With HSE06, we obtain for MnPtH6 (R-3) a total magnetic moment per atom of 0.0 μB per atom.
With LDA, we obtain for VGeO4 (I-4) (-2% uniaxial strain along [001]) a total magnetic moment per atom of 0.2 μB per atom.
With PBEsol, we obtain for LiOsF₆ (R-3, No. 148) a total magnetic moment per atom of 0.4 μB per atom.
With r2SCAN, we obtain for NaLaVO₄ (P4/nmm, No. 129) (remark: not the ground state) a total magnetic moment per atom of 0.1 μB per atom.
Calculations on α-AuO₂F₆ (P = 2 GPa) with r²SCAN+D3(BJ) yield a total magnetic moment per atom of 0.1 μB per atom.
Calculations on FeGaSi (F-43m, No. 216) (cell parameters taken from FeGaGe) with r²SCAN-L (remark: doubtful: the cells may be in different spin or electronic states, so their differences needn't come from the stated change) yield a total magnetic moment per atom of 0.6 μB per atom.
Calculations on Zr₂VFe₃ (R-3m, No. 166) (P = 16 GPa) with MS-PBEl (remark: doubtful) yield a total magnetic moment per atom of 0.2 μB per atom.
With PBEsol, we obtain for Mn₃Cu (Pm-3m, No. 221) (cell parameters taken from Mn₃Pt) a total magnetic moment per atom of 0.5 μB per atom.
In the lab, unstrained Ni3Fe (Cu3Au type, Pm-3m) shows a saturation moment per atom of 1.2 μB (ordered, approximate). Calculations on awaruite (Ni₃Fe) (-3% strain along the [110] axis, no transverse cell relaxation) with r2SCAN yield a total magnetic moment per atom of 1.3 μB per atom.
Calculations on VFeB₂ (Amm2, No. 38) (P = 10 GPa) with r²SCAN+rVV10 yield a total magnetic moment per atom of 0.5 μB per atom.
Calculations on RuSeF (P3m1, No. 156) with r²SCAN-L yield a total magnetic moment per atom of 0.3 μB per atom.
With LDA, we obtain for Ni₉Ga₂Ge (P-3m1, No. 164) a total magnetic moment per atom of 0.0 μB per atom.
With r2SCAN, we obtain for Fe₂Rh₄SnPb (Cmmm, No. 65) a total magnetic moment per atom of 1.0 μB per atom.
With SCAN, we obtain for CrHfAs2 (P-3m1) (+1% biaxial strain in the (0001) plane) a total magnetic moment per atom of 0.0 μB per atom.
With HSE06, we obtain for LuOsH6 (R-3m) a total magnetic moment per atom of 0.1 μB per atom.
With WC, we obtain for YCoSi (P4/nmm) a total magnetic moment per atom of 0.0 μB per atom.
Calculations on CoS (P4/nmm, No. 129) with rVV10 yield a total magnetic moment per atom of 0.2 μB per atom.
With MS-PBEl, we obtain for MnSeF (P3m1, No. 156) a total magnetic moment per atom of 1.3 μB per atom.
Calculations on MgFePt₂ (P4/mmm, No. 123) ((001) plane strained biaxially by -0.5%) with r2SCAN yield a total magnetic moment per atom of 0.9 μB per atom.
Calculations on MnSiO3 (R-3) (+0.8% biaxial strain in the (0001) plane) with HSE06 yield a total magnetic moment per atom of 0.0 μB per atom.
With r²SCAN+rVV10, we obtain for BaFeTeO₆ (P312, No. 149) a total magnetic moment per atom of 0.4 μB per atom.
Calculations on W₂Co₃Cu (R-3m, No. 166) with LDA (VWN) yield a total magnetic moment per atom of 0.0 μB per atom.
As measured, EuNiGe3 (I4mm) has a saturation moment per atom of 1.4 μB (BaNiSn3-type tetragonal, single crystal, in a saturating field, 1.8 K, single-crystal magnetisation). With r2SCAN, we obtain for EuNiGe3 (I4mm) a total magnetic moment per atom of 1.4 μB per atom.
Calculations on Mn₂RhGe (P4/mmm, No. 123) with HSE03 yield a total magnetic moment per atom of 2.1 μB per atom.